Computed values

Q: What does HSE06+D3 give for LiSrAl3N4 (space group P-1, triclinic)?
A: The average volume per atom is 11.0 Å^3/atom.

Task: estimate the r2SCANh result for Tl6SI4 (space group P4/mnc, tetragonal).
Answer: average volume per atom 39.0 Å^3/atom
Experimentally, it has a volume of 36.69 Å³/atom (293 K, diffraction).

Q: What does DFT (PBEsol) give for K3CdB5O10 (space group P21/c, monoclinic) (remark: it relaxed far from the starting structure)?
A: The average volume per atom is 14.2 Å^3/atom.
Experimentally, it has a volume of 13.75 Å³/atom (296 K, diffraction).

Task: estimate the rev-vdW-DF2 result for Dy4GaSbS9 (space group Aea2, orthorhombic).
Answer: average volume per atom 21.6 Å^3/atom
As measured, Dy4GaSbS9 (Aea2) has a volume of 21.73 Å³/atom (293 K, diffraction).

Q: What does revPBE give for Sr4V2O4(Se2O5)(SeO3)4 (space group Fdd2, orthorhombic) (remark: it relaxed far from the starting structure)?
A: The average volume per atom is 17.2 Å^3/atom.
In experiments on it, the volume is 14.90 Å³/atom (296 K, diffraction).

Q: What does revPBE give for α-Zr?
A: The average volume per atom is 23.8 Å^3/atom.
As measured, it has a volume of 23.28 Å³/atom (diffraction).

Q: What does revPBE give for TiS3 (space group P21/m, monoclinic)?
A: The average volume per atom is 25.0 Å^3/atom.
Experimentally, it has a volume of 18.12 Å³/atom (293 K, diffraction).

Q: What does optB86b-vdW give for LiSrAlF6 (space group P-31c, trigonal)?
A: The average volume per atom is 12.8 Å^3/atom.

Task: estimate the LAK result for C15 ZrCo2 (space group Fd-3m).
Answer: average volume per atom 15.1 Å^3/atom
Experiment gives it a volume of 13.89 Å³/atom (diffraction).

Q: What does r2SCAN meta-GGA give for perovskite BaZrS3 (space group Pnma)?
A: The average volume per atom is 25.1 Å^3/atom.

Task: estimate the optB88-vdW result for B2 CoAl (space group Pm-3m, cubic).
Answer: average volume per atom 11.5 Å^3/atom

Q: What does DFT-LDA give for CrCl3 (space group C2/m, monoclinic)?
A: The average volume per atom is 20.3 Å^3/atom.
In experiments on CrCl3 (P3212), the volume is 22.60 Å³/atom (diffraction).

Task: estimate the r2SCANh result for BaSm2Ti4O12 (space group Pm).
Answer: average volume per atom 12.1 Å^3/atom

Task: estimate the DFT-LDA result for Hf3Si2 (space group P4/mbm, tetragonal).
Answer: average volume per atom 17.1 Å^3/atom

Q: What does optB86b-vdW give for hexagonal GaS?
A: The average volume per atom is 21.9 Å^3/atom.
In the lab, it shows a volume of 21.57 Å³/atom (diffraction).

Task: estimate the DFT (PBE) result for B2 ScIr (space group Pm-3m, cubic).
Answer: average volume per atom 16.8 Å^3/atom
Experiment gives it a volume of 16.48 Å³/atom (diffraction).

Q: What does PBE0 give for CdI2-type MgI2?
A: The average volume per atom is 38.8 Å^3/atom.
When MgI2 (P-3m1) is measured, the volume is 34.18 Å³/atom (150 K, diffraction).

Q: What does revPBE+D3 give for L12 Mn3Ir (space group Pm-3m)?
A: The average volume per atom is 12.1 Å^3/atom.

Task: estimate the optB88-vdW result for CsCl-type TlBr (space group Pm-3m).
Answer: average volume per atom 31.9 Å^3/atom
In experiments on it, the volume is 31.52 Å³/atom (diffraction).

Task: estimate the HSE06 hybrid DFT result for trigonal Mg3Bi2.
Answer: average volume per atom 27.8 Å^3/atom

Q: What does RPBE give for Heusler Ni2NbAl?
A: The average volume per atom is 13.7 Å^3/atom.

Q: What does vdW-DF-cx give for forsterite (Mg2SiO4)?
A: The average volume per atom is 10.5 Å^3/atom.
Experimentally, it has a volume of 10.31 Å³/atom (77 K, diffraction).

Task: estimate the PBE0 result for KAg2PS4 (space group I-42m).
Answer: average volume per atom 23.1 Å^3/atom
In the lab, KAg2PS4 (I-42m) shows a volume of 22.56 Å³/atom (diffraction).

Task: estimate the PBE0 result for K2Sn2S5 (space group C2/c, monoclinic).
Answer: average volume per atom 27.1 Å^3/atom